crystal, symmetry, system, theory, remark, result, measured
Ta2NbCN2, "Amm2, no. 38", -, PBE, -, density of states within about 0.4 eV of the Fermi energy 0.237 states/eV per atom, -
TaMo2SnSe3S5, "P3m1, no. 156", -, PBE, -, density of states within about 0.4 eV of the Fermi energy 0.329 states/eV per atom, -
VSn3S8, P2/m, -0.75% uniaxial strain along [100], PBE+D3(BJ), -, "density of states within about 0.4 eV of the Fermi energy 0.319 states/eV per atom; spin polarization around the Fermi energy 50.28 %; largest local spin magnetic moment μ_spin 0.767 μB; elastic strain energy 0.441 meV/atom; uniaxial stress (+ tensile, − compressive) -0.891 GPa", -
KSb2, "C2/m, no. 12", -, PBEsol, -, density of states within about 0.4 eV of the Fermi energy 0.365 states/eV per atom, -
Mn3Ag2Cu, P3m1, -, PBE, doubtful, density of states within about 0.4 eV of the Fermi energy 0.885 states/eV per atom; spin polarization around the Fermi energy -20.82 %; largest local spin magnetic moment μ_spin 3.598 μB, -
Ba2HgSnH8, "P4mm, no. 99", -, PBE+D3(BJ), -, density of states within about 0.4 eV of the Fermi energy 0.096 states/eV per atom, -
PtMn, P4/mmm, -, PBE, -, density of states within about 0.4 eV of the Fermi energy 0.546 states/eV per atom; largest local spin magnetic moment μ_spin 3.520 μB, "ordered moment = 4.3 μB (for Mn, at room temperature)"
ThC12, "Fm-3m, no. 225", -, PBEsol, -, density of states within about 0.4 eV of the Fermi energy 0.258 states/eV per atom, -
CoNi3Si2, "Pmc2_1, no. 26", +1.5% shear strain between [100] and [010], PBEsol, -, density of states within about 0.4 eV of the Fermi energy 0.528 states/eV per atom; elastic strain energy 0.681 meV/atom; shear stress τ 1.369 GPa, -
Pb2CGe, P3m1, at 1 GPa, PBE, -, density of states within about 0.4 eV of the Fermi energy 0.369 states/eV per atom, -
W2SeO9, "P4/mmm, no. 123", -, PBE, doubtful, density of states within about 0.4 eV of the Fermi energy 0.315 states/eV per atom, -
Ru2CoNiSi8, "P4mm, no. 99", -, PBEsol, -, density of states within about 0.4 eV of the Fermi energy 0.408 states/eV per atom, -
NbMoO4, "C2/m, no. 12", "+2.4% biaxial strain in the (010) plane, other dimensions held", LDA, -, density of states within about 0.4 eV of the Fermi energy 0.290 states/eV per atom, -
orthorhombic Ni4B3, -, -, PBEsol, -, density of states within about 0.4 eV of the Fermi energy 0.336 states/eV per atom, -
YMn3Nb3Ge6, P6mm, +1.6% biaxial strain in the (0001) plane, PBEsol, -, density of states within about 0.4 eV of the Fermi energy 0.515 states/eV per atom; spin polarization around the Fermi energy 7.13 %; largest local spin magnetic moment μ_spin 2.067 μB; elastic strain energy 7.146 meV/atom; average of the two in-plane principal stresses (tension taken as positive) 4.311 GPa, -
Ru7B3, "P6_3mc, no. 186", -2% biaxial strain in the (10-10) plane, PBEsol, -, density of states within about 0.4 eV of the Fermi energy 0.823 states/eV per atom; elastic strain energy 14.66 meV/atom; average of the two in-plane principal stresses (tension taken as positive) -10.46 GPa, -
ZrVSe4, "Pc, no. 7", -, LDA, -, density of states within about 0.4 eV of the Fermi energy 0.396 states/eV per atom; spin polarization around the Fermi energy 71.82 %; largest local spin magnetic moment μ_spin 1.338 μB, -
WZrTi2Si8, "Amm2, no. 38", on the lattice of HfZrTi2Si8, LDA, -, density of states within about 0.4 eV of the Fermi energy 0.434 states/eV per atom, -
Mo3SnS8, "P-6m2, no. 187", -, rev-vdW-DF2, -, density of states within about 0.4 eV of the Fermi energy 0.093 states/eV per atom, -
ordered Ta1.5Nb1.5CN2, "Cm, no. 8", at 5 GPa, PBEsol, -, density of states within about 0.4 eV of the Fermi energy 0.329 states/eV per atom, -
HfW3O8, "C2/m, no. 12", -, PBE+rVV10L, -, density of states within about 0.4 eV of the Fermi energy 0.433 states/eV per atom, -
Mn2Fe3Pd7, "Fmmm, no. 69", -, LDA, not the ground state, density of states within about 0.4 eV of the Fermi energy 0.925 states/eV per atom; spin polarization around the Fermi energy -37.10 %; largest local spin magnetic moment μ_spin 3.499 μB, -
TaMn2 Laves phase, -, +0.8% biaxial strain in the (0001) plane, LDA, -, density of states within about 0.4 eV of the Fermi energy 1.453 states/eV per atom, -
SnZrSe3Te, "P2_1/m, no. 11", -, PBE, -, density of states within about 0.4 eV of the Fermi energy 0.287 states/eV per atom, -